DFT (PBE) run on Ta3ZrSi4 [#6], +1.8% [001]/[010] shear strain finished: calculated E_gap = 0.00 eV
LDA (VWN) run on Cu7Mo6 [#166], +1% equibiaxial strain in (0001) finished: calculated E_gap = 0.00 eV
DFT (PBEsol) run on CaTi2Pb2 [P4/nmm], at 4 GPa finished: calculated E_gap = 0.00 eV
HSE06@PBE run on NbLaBa2S6 [#12], +0.8% equibiaxial strain in (001) (remark: doubtful: the step to a band edge, which was taken from another method's bands, may not hold here) finished: calculated E_gap = 1.85 eV
HSE06@PBE run on rhombohedral potassium niobate, 2 GPa finished: calculated E_gap = 3.91 eV
DFT (PBEsol) run on ZnMg5O6 [#157] finished: calculated E_gap = 2.91 eV
HSE06 hybrid DFT run on GeO, sheet finished: calculated E_gap = 3.28 eV
GFN1-xTB (tight binding) run on NbW2S6, sheet, +1.2% uniaxial strain along a shortest lattice vector finished: calculated E_gap = 0.00 eV
r2SCAN meta-GGA run on HgMgAg2As2S6 [#1], -0.75% [100] uniaxial strain finished: calculated E_gap = 1.77 eV
WC run on Cu2CsBr3 [#63] finished: calculated E_gap = 1.71 eV [measured: optical gap = 3.89 eV (powder, photoluminescence excitation peak at room temperature)]
PBE+D3 run on Al3PAs2 [#8] finished: calculated E_gap = 1.44 eV
vdW-DF-C09 run on Re2Sn2S7Se [#156] finished: calculated E_gap = 0.00 eV